Simulation summary

formula; space group; case; method; remark; result; experimental value
AlGaN2; No. 156; -; PET-OMAD-S (machine-learned potential); -; ΔEf -1.05 eV per atom; -
MoCrN2; No. 164; (0001)-plane biaxial strain: +2.4%; DFT (LDA); doubtful; "N(E) within ~0.2 eV of EF 0.670 states/eV per atom; average electron speed at the Fermi level 4.255 10⁵ m/s; energy difference ΔE with respect to the unstrained lattice 22.42 meV atom⁻¹; mean biaxial stress (tension positive) 16.26 GPa"; -
AuAgS; No. 63; (001)-plane biaxial strain: +0.75%; PBE0@PBE; -; calculated VBM–CBM gap 1.91 eV; -
CoIr5Si2Ge; No. 6; -; MACE-MPA-0 (machine-learned potential); -; ΔEf -0.28 eV per atom; -
Hg3Mg3BeS7; No. 160; (0001)-plane biaxial strain: +0.5%; DFT (LDA); -; mean atomic volume 22.1 Å3/atom; -
Fe2SbPSe6; -; 2D sheet, under an in-plane biaxial strain of +1.5%; revPBE; -; "N(E) within ~0.2 eV of EF 0.783 states/eV per atom; spin polarization ratio near the Fermi energy -78.48 %; largest local spin magnetic moment μ_spin 0.809 μ_B"; -
ZrAl2MgO6; No. 123; -; SCAN; -; harmonic average of the effective mass of holes over crystal directions 1.748 mₑ; -
PbMnCl2I2; -; sheet, +2.4% biaxial strain in its plane; HSE03; -; largest local spin magnetic moment μ_spin 4.559 μ_B; -
Hf2TaS2Se4; -; sheet, -0.75% biaxial strain in its plane; DFT-PBE; -; N(E) within ~0.2 eV of EF 0.300 states/eV per atom; -
SnCs4S4; No. 215; -; PET-MAD-S 1.6 (machine-learned potential); -; ΔEf -1.21 eV per atom; -
WMoSe4; P-3m1; -; GFN1-xTB (tight binding); doubtful: it relaxed to a cell whose proportions differ from the given one's by over 8%; calculated min. direct gap 1.228 eV; WMoSe4 (alloy, P63/mmc): smallest direct gap 1.56 eV (optical absorption at room temperature)
AlGaScN3; No. 44; in the unit cell of ScInAlN3; DFT-PBEsol; -; "mean nearest-neighbour distance 2.132 Å; avg. NN distance at the Ga site (6 neighbors) 2.215 Å"; -
In2Sc3N5; No. 166; +2% uniaxial strain parallel to [0001]; vdW-DF-C09; -; electron effective mass 0.35 mₑ; -
SnGaLu; No. 74; -; r²SCAN+rVV10; -; N(E) within ~0.2 eV of EF 0.466 states/eV per atom; -
B1 silicon carbide; -; +2.4% uniaxial strain parallel to [111]; DFT (r2SCAN); -; N(E) within ~0.2 eV of EF 0.149 states/eV per atom; -
tin carbide; No. 216; in the unit cell of WC; hybrid DFT (HSE06); -; calculated min. direct gap 2.822 eV; -